Simulation summary

| Formula | Space group | System | Method | Remark | Result | experiment |
|---|---|---|---|---|---|---|
| Sr$_3$Fe$_2$O$_5$Cl$_2$ | I4/mmm | - | PBEsol | not the ground state | mean density of states in a window of roughly ±0.4 eV centred on E$_F$ 0.342 states/eV per atom; near-E$_F$ spin polarization -22.90 %; maximum local spin moment 2.807 μ_B | ordered moment 4.4 μB (for Fe, neutron powder diffraction at low temperature) |
| MgCu2ZrC2 | P4/mmm | N substituting for C, 25% N | MS2 | - | mean density of states in a window of roughly ±0.4 eV centred on E$_F$ 0.406 states/eV per atom | - |
| Ge$_4$SnC$_3$ | P3m1 | - | GFN1-xTB (tight binding) | - | mean density of states in a window of roughly ±0.4 eV centred on E$_F$ 0.131 states/eV per atom | - |
| NbW$_3$SSe$_7$ | P3m1 | - | rev-vdW-DF2 | doubtful | mean density of states in a window of roughly ±0.4 eV centred on E$_F$ 0.221 states/eV per atom | - |
| PtTe | R-3m | Sb at the Te position, with 25% antimony | r2SCAN+rVV10 | - | mean density of states in a window of roughly ±0.4 eV centred on E$_F$ 0.462 states/eV per atom | - |
| ordered Al$_{0.5}$Ga$_{0.5}$As | P4/mmm | Si at the Al position, 1 of 8 replaced | PBE | - | mean density of states in a window of roughly ±0.4 eV centred on E$_F$ 0.467 states/eV per atom | - |
| ordered PtNiGe$_{0.5}$Si$_{1.5}$ | Pm | - | optB88-vdW | - | mean density of states in a window of roughly ±0.4 eV centred on E$_F$ 0.255 states/eV per atom | - |
| orthorhombic Ti2ZrTaGe4Si4 | C222, no. 21 | - | PBEsol | - | mean density of states in a window of roughly ±0.4 eV centred on E$_F$ 0.283 states/eV per atom; mixing energy relative to TiTaGe$_2$Si$_2$ and TiZrGe$_2$Si$_2$ in the F222 structure -5.029 meV per atom | - |
| TaWS2Se2 | P-6m2 | Nb substituting for Ta, 1 in 4 | rev-vdW-DF2 | doubtful | mean density of states in a window of roughly ±0.4 eV centred on E$_F$ 0.389 states/eV per atom | - |
| Ti$_2$VCN$_2$ | P3m1 | - | PBE | - | mean density of states in a window of roughly ±0.4 eV centred on E$_F$ 0.446 states/eV per atom | - |
| C14 ZrAl$_2$ | P6$_3$/mmc | Cd at the Al position (site 1 of 2), 1 of 24 replaced | PBEsol | - | mean density of states in a window of roughly ±0.4 eV centred on E$_F$ 0.414 states/eV per atom | - |
| TaMoSSe$_3$ | P3m1 | Cl at the Se position (site 1 of 3), 16.7% Cl doping, +1% biaxial strain in the (0001) plane | LDA | - | mean density of states in a window of roughly ±0.4 eV centred on E$_F$ 0.185 states/eV per atom | - |
| Mg3SbAsP4 | P-43m | - | WC | - | mean density of states in a window of roughly ±0.4 eV centred on E$_F$ 0.242 states/eV per atom; ω$_{max}$(Γ) of the simulation cell 333.6 cm^-1 | - |
| Mo$_7$RuN$_8$ | P-3m1 | - | rSCAN | - | mean density of states in a window of roughly ±0.4 eV centred on E$_F$ 0.480 states/eV per atom | - |
| Ti3Zr2N5 | C2/m | - | PBEsol | doubtful: the k-mesh, or the interpolation on it, may be too coarse | mean density of states in a window of roughly ±0.4 eV centred on E$_F$ 0.402 states/eV per atom | - |
| LiPdGa2 | Fm-3m | neutral Li vacancy, 32-atom cell | r2SCAN | - | mean density of states in a window of roughly ±0.4 eV centred on E$_F$ 0.233 states/eV per atom | - |